Calculations on Cd2ZnO3 in P-3m1 with PBE+D3(BJ) yield a calculated energy gap of 0.00 eV.

With DFT-PBEsol, we obtain for WMoS2O2 in Cmmm a formation energy from the elements of -1.14 eV per atom.

With DFT-PBE, we obtain for a (001)-oriented surface of orthorhombic sodium tantalate in Pnma (slab thickness = 8.3 Å) a calculated minimum direct band gap of 2.297 eV. Measurements on bulk NaTaO3 (Pnma) find an optical gap of 4.0 eV (at room temperature, from the onset of optical absorption).

Calculations on Ca6SnPbO2 in Fm-3m with MACE-MPA-0 (machine-learned potential) yield a formation energy from the elements of -1.65 eV per atom.

With AM05, we obtain for a (11-20) slab of ordered Hf0.5Zr0.5 (~10 Å thick, outermost Hf replaced by Ga) a mean density of states in a window of roughly ±0.2 eV centred on E_F of 1.264 states/eV per atom.

Calculations on Pb3Se2Te in P-3m1 (-1.5% biaxial epitaxial strain on (0001), i.e. {111} referred to the cubic parent cell) with DFT-PBEsol yield a calculated energy gap between occupied and unoccupied states of 0.067 eV.

Calculations on a nanosheet of SnZnSe2 in R3m (3-layer) with PBE+D3(BJ) (remark: doubtful) yield an E_vac − E_CBM of 4.00 eV.

With PET-OMat-S+D3(BJ) (machine-learned potential), we obtain for InGaPAs in R3m a formation energy from the elements of -0.24 eV per atom.

With PBE+D3(BJ), we obtain for a (110)-oriented surface of zinc blende cadmium sulfide (slab thickness = 10.5 Å) (remark: doubtful: it includes the strain energy of another functional's geometry) a surface energy γ of 0.54 J/m2.

Calculations on a neutral vacant Zn site in zinc silicon nitride (ZnSiN2) in P3m1 (36-atom simulation cell) with DFT-PBE (remark: doubtful) yield a M_tot per cell of 0.221 Bohr magnetons and a maximum local spin moment of 0.053 Bohr magnetons.

Calculations on Cd2Mg3Hg5S8TeSe in Pm with DFT-PBEsol yield an atomic volume of 25.7 Å3/atom.

Calculations on a (11-20)-oriented surface of ferroelectric lithium niobate in R3c (slab thickness = 7.8 Å) with PET-MAD-S 1.6 (machine-learned potential) yield a surface energy γ of 1.30 J/m2.

Calculations on a nanosheet of SnPtSe2S2 with PBE0@PBE yield an E_vac − E_CBM of 4.15 eV.

With DFT-HSE06, we obtain for SrCaScVO6 in I-4 (remark: doubtful: it includes the strain energy of another functional's geometry) an excess enthalpy over a mechanical mixture of I4/m Sr2ScVO6 and I4/m Ca2ScVO6 of 5.012 meV/atom.

Calculations on a nanosheet of BiAsSeTe2 in R3m (2-layer) with PBE+D3(BJ) yield a mean nearest-neighbor separation of 2.910 angstrom, a thickness between the outermost atoms of 16.63 angstrom and an average layer-to-layer distance of 9.691 angstrom.

Calculations on a neutral Al-on-Co antisite (site 2 of 3) in Co7Al9 in Pm-3m (32-atom cell, Co-rich) with optB86b-vdW (remark: doubtful: it includes the strain energy of another functional's geometry) yield a defect formation enthalpy ΔH_f of 2.44 eV.

With DFT-PBEsol, we obtain for ordered AuBr0.5Cl0.5 in I41md a hole effective mass (harmonic mean over directions) of 0.366 m₀, a max. Γ phonon freq. (computed cell) of 312.9 1/cm and an excess enthalpy over a mechanical mixture of I41/amd AuCl and I41/amd AuBr of -0.975 meV/atom.

With PW91, we obtain for a B substitutional on C in carbon dioxide (CO2) in P3121 (1/9 substitution) a M_tot per cell of 1 Bohr magnetons and a maximum local spin moment of 0.114 Bohr magnetons.

Calculations on a (100)-oriented surface of Co2NiSi6 in I4/mmm (slab thickness = 5.6 Å) with DFT (LDA) (remark: doubtful: it includes the strain energy of another functional's geometry) yield a surface energy γ of 1.97 J/m2.

Calculations on In2CS in R3m with DFT (LDA) (remark: doubtful: it includes the strain energy of another functional's geometry) yield a formation energy from the elements of 0.26 eV per atom.

With DFT-PBE, we obtain for a sheet of As4P3I3 (remark: doubtful) an E_vac − E_VBM of 5.33 eV.

Calculations on HfVZn6 in P4/mmm with DFT (LDA) yield a calculated energy gap of 0.00 eV.

Calculations on a (001)-oriented surface of ordered In0.5Ga0.5Bi in P42/nmc (slab thickness = 14.8 Å) with PW91 yield a work function of 4.22 eV.

With PET-OMat-S (machine-learned potential), we obtain for a neutral Ga vacancy (next to 1 As, 2 P and 1 Sb) in Ga6PAs3Sb2 in P1 (24-atom cell, from the pure elements) a defect formation enthalpy ΔH_f of 2.65 eV.